DFT results

MnSnS4 (space group P2/m), +4.5% shear strain between [010] and [001] by MS-PBEl → net magnetic moment μ 0.50 Bohr magnetons per atom
monoclinic Sr6AsN (space group No. 12) by DFT (LDA) → minimum optical phonon frequency ω_min at the Γ point (imaginary modes negative) 53.32 cm-1
tetragonal Zn2Nb (space group No. 139) by DFT-r2SCAN → V/N 15.1 Å³ per atom; vs lab value: Zn2Nb (P63/mmc): volume 15.02 Å³/atom (diffraction)
monoclinic Nb4Se3S5 (space group No. 8) by rVV10 → density of states within about 0.4 eV of the Fermi energy 0.565 states/eV per atom, GH 28.18 GPa, Young's modulus (Voigt–Reuss–Hill average) 69.64 GPa, highest zone-center phonon frequency of the computed cell 353.9 cm-1, mixing enthalpy with respect to P-3m1 NbSe2 and P-3m1 NbS2 -0.134 meV atom⁻¹, Poisson's ratio from the Hill-averaged bulk and shear moduli 0.236
orthorhombic OsNb11 (space group No. 71), at 12 GPa by MACE-MPA-0 (machine-learned potential) (remark: without LO-TO splitting) → highest optical phonon frequency at Γ 256 cm-1
monoclinic NbYO4 (space group No. 13), +2.4% uniaxial strain along [100] by DFT-HSE06 → minimum optical phonon frequency ω_min at the Γ point (imaginary modes negative) 141.3 cm-1
tetragonal GaSr2O4 (space group No. 139), on the lattice of Sr2AlO4 by HSE12s → computed band gap Eg 0.00 eV
orthorhombic HfSc2N (space group No. 71) by r²SCAN+D3(BJ) → formation energy -1.05 eV per atom
tetragonal TiB (space group No. 141) by HISS → density of states within about 0.2 eV of the Fermi energy 0.302 states/eV per atom
Cd5S2SeTe2 (space group R3m) by DFT-r2SCAN → minimum optical phonon frequency ω_min at the Γ point (imaginary modes negative) 22.23 cm-1
rhombohedral LiNiBa2 (space group No. 160) by PBEsol+DMFT → highest long-lived on-site d-electron moment in the paramagnetic (PM) phase 0.050 Bohr magnetons, largest equal-time local magnetic moment of any d shell 0.845 Bohr magnetons, quasiparticle mass renormalisation 1.065
cubic Ni4PtNb (space group No. 216) by DFT-HSE06 → V/N 12.1 Å³ per atom